Simulation summary

We ran optB88-vdW on neutral antisite Ge on the Si sublattice (GeSi) in Ge$_{5}$Si (#4) (cell size N$_{atoms}$ = 24) and found that its calculated widest gap near the Fermi level is 0.271 eV and its calculated gap between filled and empty levels is 0.271 eV.

We ran HSE06 on neutral antisite S on the Hg sublattice (SHg) (site 2 of 2) in ordered Cd$_{0.6}$Hg$_{0.4}$S (#160) (cell size N$_{atoms}$ = 30) and found that its calculated widest gap near the Fermi level is 1.351 eV and its calculated gap between filled and empty levels is 1.351 eV.

In experiments on undoped MnSiN2 (Pna21), the band gap is 3.5 eV (powder, diffuse reflectance). We ran PBEsol on a Bi atom occupying a Si lattice site (BiSi) in manganese silicon nitride (#33) (sublattice concentration 1/8) and found that its calculated widest gap near the Fermi level is 0.679 eV and its calculated gap between filled and empty levels is 0.251 eV.

We ran HSE06 on Cd2Zn3S4Se (R3m) and found that its calculated widest gap near the Fermi level is 2.276 eV and its calculated gap between filled and empty levels is 2.276 eV.

When a sheet of ZrTiP2Cl2 is calculated with LDA, the calculated widest gap near the Fermi level is 1.668 eV and the calculated gap between filled and empty levels is 1.668 eV.

We ran HSE06 on an O atom occupying a N lattice site (ON) in a sheet of boron nitride (sublattice concentration 1/16) and found that its calculated widest gap near the Fermi level is 5.781 eV, its calculated gap between filled and empty levels is 0.000 eV, its net spin moment of the cell is 1 μB and its largest spin moment on one atom is 0.007 μB.

Experimentally, undoped LaGaO3 (Pnma) has a band gap of 4.4 eV. When a neutral La vacancy (VLa) in lanthanum gallate (#74) (cell size N$_{atoms}$ = 30) is calculated with HSE06, the calculated widest gap near the Fermi level is 4.140 eV, the calculated gap between filled and empty levels is 0.000 eV, the net spin moment of the cell is 3 μB and the largest spin moment on one atom is 0.677 μB.

Experiment gives undoped Si3N4 (γ, spinel, Fd-3m) a band gap of 5.05 eV. We ran PBE on a S atom occupying a N lattice site (SN) (site 1 of 2) in β-silicon nitride (sublattice concentration 1/16) and found that its calculated widest gap near the Fermi level is 3.211 eV and its calculated gap between filled and empty levels is 0.000 eV.

We ran PBEsol on a neutral N vacancy (VN) (site 4 of 8) in In$_{4}$Ga$_{3}$AlN$_{8}$ (indium gallium aluminum nitride) (#156) (cell size N$_{atoms}$ = 48) and found that its calculated widest gap near the Fermi level is 0.331 eV and its calculated gap between filled and empty levels is 0.000 eV.

When Cu substituting for Zn (next to 4 Se) in MgZn3S2Se2 (P3m1) (1 in 12) is calculated with HSE06+D3(BJ) (remark: doubtful: a missing or small moment may come from starting with too little spin, or none), the calculated widest gap near the Fermi level is 2.217 eV, the calculated gap between filled and empty levels is 0.000 eV, the net spin moment of the cell is 0.000 μB and the largest spin moment on one atom is 0.000 μB.

We ran PBE+D3(BJ) on In2Ga2S3Se (P3m1) (under +1.5% of biaxial strain in the (0001) plane) and found that its calculated widest gap near the Fermi level is 0.588 eV and its calculated gap between filled and empty levels is 0.588 eV.

Experiment gives Ga1.5Al0.5O3 (alloy, monoclinic beta, C2/m) a band gap of 5.15 eV (film, XPS energy loss onset). We ran HSE06+D3(BJ)-ATM on ordered Ga$_{1.5}$Al$_{0.5}$O$_{3}$ (#8) and found that its calculated widest gap near the Fermi level is 4.558 eV and its calculated gap between filled and empty levels is 4.558 eV.

Experiment gives SrTiO3 (I4/mcm) a band gap of 3.25 eV (perovskite, single crystal, 8 K, time-gated photoluminescence). We ran PBEsol on tetragonal strontium titanate (#140) and found that its calculated widest gap near the Fermi level is 1.923 eV and its calculated gap between filled and empty levels is 1.923 eV.

We ran HSE06@PBE on HfWO5 (Pmma) and found that its calculated widest gap near the Fermi level is 1.867 eV and its calculated gap between filled and empty levels is 1.867 eV.

In the lab, undoped HfO2 (monoclinic, P21/c) shows a band gap of 6.0 eV (approximate). When a Nb atom occupying a Hf lattice site (NbHf) in monoclinic hafnium oxide (Nb doping level: 12.5%) is calculated with PBE, the calculated widest gap near the Fermi level is 2.998 eV and the calculated gap between filled and empty levels is 0.202 eV.

When a sheet of titanium trichloride is calculated with AM05, the calculated widest gap near the Fermi level is 2.563 eV and the calculated gap between filled and empty levels is 0.057 eV.

We ran HSE06@PBE on GeSiO4 (I-4) and found that its calculated widest gap near the Fermi level is 6.707 eV and its calculated gap between filled and empty levels is 6.707 eV.

In the lab, undoped ZnSe (F-43m) shows a band gap of 2.82 eV. When a neutral Se vacancy (VSe) in zinc-blende ZnSe (cell size N$_{atoms}$ = 32) is calculated with LDA, the calculated widest gap near the Fermi level is 1.812 eV and the calculated gap between filled and empty levels is 1.812 eV.

In the lab, W0.5Mo0.5Se2 (monolayer, P63/mmc) shows an optical gap of 1.65 eV (monolayer, 12 K, photoluminescence). We ran PBE+D3(BJ) on a Cl atom occupying a Se lattice site (ClSe) (site 2 of 4) in ordered W$_{0.5}$Mo$_{0.5}$Se$_{2}$ (#164) (sublattice concentration 1/24) (remark: doubtful) and found that its calculated widest gap near the Fermi level is 0.492 eV.

Measurements on undoped ScN (Fm-3m) find a band gap of 0.9 eV. When a Pb atom occupying a Sc lattice site (PbSc) in h-scandium nitride (#194) (sublattice concentration 1/16) is calculated with PBEsol, the calculated widest gap near the Fermi level is 0.229 eV and the calculated gap between filled and empty levels is 0.000 eV.

We ran PBE on MnNbO$_{4}$ (manganese niobium oxide) (#65) (remark: not the ground state) and found that its calculated widest gap near the Fermi level is 0.215 eV and its calculated gap between filled and empty levels is 0.215 eV.

When neutral O at an interstitial site (O$_{i}$) in CsKAg$_{4}$Cl$_{4}$IBr (#6) (cell size N$_{atoms}$ = 24) is calculated with HSE03, the calculated widest gap near the Fermi level is 2.611 eV and the calculated gap between filled and empty levels is 2.611 eV.

Experiment gives MgTiO3 (R-3) a band gap of 3.7 eV (298 K). When geikielite (MgTiO3) (R-3) is calculated with PBE+U, the calculated widest gap near the Fermi level is 4.088 eV and the calculated gap between filled and empty levels is 4.088 eV.

When ordered Cd$_{0.8}$Zn$_{0.2}$Se (#119) is calculated with r2SCAN+rVV10, the calculated widest gap near the Fermi level is 1.054 eV and the calculated gap between filled and empty levels is 1.054 eV.

When a neutral O vacancy (VO) (next to 2 Hf and 1 Sn) in HfSnO$_{4}$ (hafnium tin oxide) (#65) (biaxially strained by -0.75% in the (001) plane (tetragonal {001}), cell of 24 atoms) is calculated with HSE06@PBE, the calculated widest gap near the Fermi level is 3.467 eV and the calculated gap between filled and empty levels is 3.467 eV.

We ran SCAN on neutral Li at an interstitial site (Li$_{i}$) in Ge$_{2}$SiN$_{4}$ (#122) (cell size N$_{atoms}$ = 28) and found that its calculated widest gap near the Fermi level is 2.771 eV and its calculated gap between filled and empty levels is 0.000 eV.

We ran r2SCAN+rVV10 on a neutral Al vacancy (VAl) (site 2 of 5) in ordered AlP$_{0.8}$As$_{0.2}$ (#160) (cell size N$_{atoms}$ = 70) (remark: doubtful: the moment doesn't fit the electron count, so bands are partly filled on this k-mesh) and found that its calculated widest gap near the Fermi level is 1.046 eV and its calculated gap between filled and empty levels is 0.000 eV.

We ran LDA on a Ge atom occupying an In lattice site (GeIn) in YScInN$_{3}$ (yttrium scandium indium nitride) (#44) (sublattice concentration 1/5) and found that its calculated widest gap near the Fermi level is 0.715 eV and its calculated gap between filled and empty levels is 0.000 eV.

When SnSi4C5 (I-4m2) is calculated with PBEsol, the calculated widest gap near the Fermi level is 1.040 eV and the calculated gap between filled and empty levels is 1.040 eV.

We ran PBE on a neutral Ni vacancy (VNi) (site 1 of 2) in SbNi$_{2}$AlO$_{6}$ (#146) (cell size N$_{atoms}$ = 40) and found that its calculated widest gap near the Fermi level is 0.736 eV and its calculated gap between filled and empty levels is 0.000 eV.

When a neutral native Zn interstitial (Zn$_{i}$) in MgZnGe$_{2}$O$_{6}$ (#146) (cell size N$_{atoms}$ = 40) is calculated with PBE+U, the calculated widest gap near the Fermi level is 2.236 eV and the calculated gap between filled and empty levels is 1.044 eV.

When lithium orthothioborate (#62) is calculated with PBE0, the calculated widest gap near the Fermi level is 4.889 eV and the calculated gap between filled and empty levels is 4.889 eV.